Computed values

Calculations on CsRbNaScF6 (space group F-43m) with DFT (PBEsol) yield a lattice constant a of 8.691 Å, a density of 4.051 g/cm³ and a mean distance to the nearest neighbour of 2.264 Å.

With DFT (PBEsol), we obtain for Cr3GaO (space group Pm-3m) a lattice constant a of 3.784 Å, a density of 7.407 g/cm³, a mean distance to the nearest neighbour of 2.049 Å, a shortest distance from O to its first shell of neighbours of 1.892 Å and a longest distance from O to its first shell of neighbours of 1.892 Å.

With DFT (PBEsol), we obtain for 10H-silicon carbide (space group P3m1) (-1.2% uniaxial strain along [0001]) a lattice constant a of 3.088 Å, a lattice constant c of 24.93 Å, a density of 3.235 g/cm³, a mean distance to the nearest neighbour of 1.879 Å, a shortest distance from C to its first shell of neighbours of 1.876 Å and a longest distance from C to its first shell of neighbours of 1.887 Å. Measurements on unstrained SiC (4H, P63mc) find a density of 3.21 g/cm³. Measurements on unstrained SiC (α-SiC X, hexagonal, P3m1) find a = 3.079, c = 25.184 Å.

Calculations on NbWO4 (space group Cmmm) (+1% biaxial strain in the (001) plane) with DFT (PBE) yield a lattice constant a of 7.107 Å, a lattice constant b of 7.166 Å, a lattice constant c of 2.774 Å, a density of 8.009 g/cm³, a mean distance to the nearest neighbour of 2.018 Å and a shortest distance from Nb to its first shell of neighbours of 2.071 Å.

With r2SCAN+D3(BJ), we obtain for HfSSe (space group R3m) a lattice constant a of 3.581 Å, a lattice constant c of 19.06 Å, a density of 6.815 g/cm³, a mean distance to the nearest neighbour of 2.596 Å, a shortest distance from Hf to its first shell of neighbours of 2.552 Å and a longest distance from Hf to its first shell of neighbours of 2.684 Å.

With DFT (PBEsol), we obtain for sodium manganese dioxide (space group P-1) (-1% biaxial strain in the (001) plane) a lattice constant a of 2.803 Å, a lattice constant b of 3.145 Å, a lattice constant c of 5.538 Å, a density of 4.333 g/cm³, a mean distance to the nearest neighbour of 2.007 Å and a shortest distance from Na to its first shell of neighbours of 2.330 Å. Experimentally, unstrained NaMnO2 (β, Pmmn) has a density of 4.2 g/cm³.

With r2SCAN meta-GGA, we obtain for vacancy-ordered double perovskite cesium hexachlorostannate (space group Fm-3m) a lattice constant a of 10.46 Å, a density of 3.462 g/cm³ and a mean distance to the nearest neighbour of 2.732 Å. In the lab, it shows a = 10.35 Å (K2PtCl6 type).

With DFT (PBE), we obtain for SrNi2As2 (space group I4/mmm) (+2% biaxial strain in the (001) plane) a lattice constant a of 4.238 Å, a lattice constant c of 10.25 Å, a density of 6.402 g/cm³, a mean distance to the nearest neighbour of 2.582 Å, a shortest distance from Sr to its first shell of neighbours of 3.325 Å and a longest distance from Sr to its first shell of neighbours of 4.238 Å. Experimentally, unstrained SrNi2As2 (ThCr2Si2-type collapsed tetragonal, I4/mmm) has a = 4.148, c = 10.231 Å (single crystal, 300 K, single-crystal XRD).

Calculations on InGaPSb (space group R3m) with DFT (PBE) yield a lattice constant a of 4.303 Å, a lattice constant c of 21.05 Å, a density of 4.976 g/cm³ and a mean distance to the nearest neighbour of 2.512 Å.

Calculations on InGaSSe (space group P3m1) with PBE+D3(BJ) yield a lattice constant a of 3.813 Å, a lattice constant c of 16.11 Å, a density of 4.838 g/cm³, a mean distance to the nearest neighbour of 2.503 Å, a shortest distance from Se to its first shell of neighbours of 2.486 Å and a longest distance from Se to its first shell of neighbours of 2.612 Å.

Calculations on Hf2SSe2Te (space group Cm) (+1.2% uniaxial strain along [001]) with PBE+D3(BJ) yield a lattice constant a of 25.58 Å, a lattice constant b of 3.724 Å, a lattice constant c of 6.530 Å, a density of 7.396 g/cm³, a mean distance to the nearest neighbour of 2.657 Å and a shortest distance from S to its first shell of neighbours of 2.532 Å.

With DFT (PBE), we obtain for Ge5SiN8 (space group F-43m) a lattice constant a of 8.226 Å, a density of 6.006 g/cm³ and a mean distance to the nearest neighbour of 1.900 Å.

With DFT (PBE), we obtain for Fe5CoB6 (space group Amm2) (+2.4% biaxial strain in the (100) plane) a lattice constant a of 8.709 Å, a lattice constant b of 2.955 Å, a lattice constant c of 7.612 Å, a density of 6.831 g/cm³, a mean distance to the nearest neighbour of 1.967 Å and a shortest distance from Fe to its first shell of neighbours of 2.130 Å.

Calculations on Cd2SnSe2Te (space group P3m1) (at 1.5 GPa) with DFT (PBE) yield a lattice constant a of 4.180 Å, a lattice constant c of 10.17 Å, a density of 6.786 g/cm³ and a mean distance to the nearest neighbour of 2.907 Å.

With DFT (PBEsol), we obtain for Mg2ZnO3 (space group Immm) (+3% biaxial strain in the (001) plane) a lattice constant a of 3.086 Å, a lattice constant b of 4.356 Å, a lattice constant c of 8.830 Å, a density of 4.532 g/cm³, a mean distance to the nearest neighbour of 2.126 Å and a shortest distance from Zn to its first shell of neighbours of 2.152 Å.

Calculations on Sc3In2N5 (space group R-3m) (+1.6% biaxial strain in the (0001) plane) with DFT (PBEsol) yield a lattice constant a of 3.273 Å, a lattice constant c of 38.85 Å, a density of 6.004 g/cm³, a mean distance to the nearest neighbour of 2.280 Å, a shortest distance from In to its first shell of neighbours of 2.323 Å and a longest distance from In to its first shell of neighbours of 2.325 Å.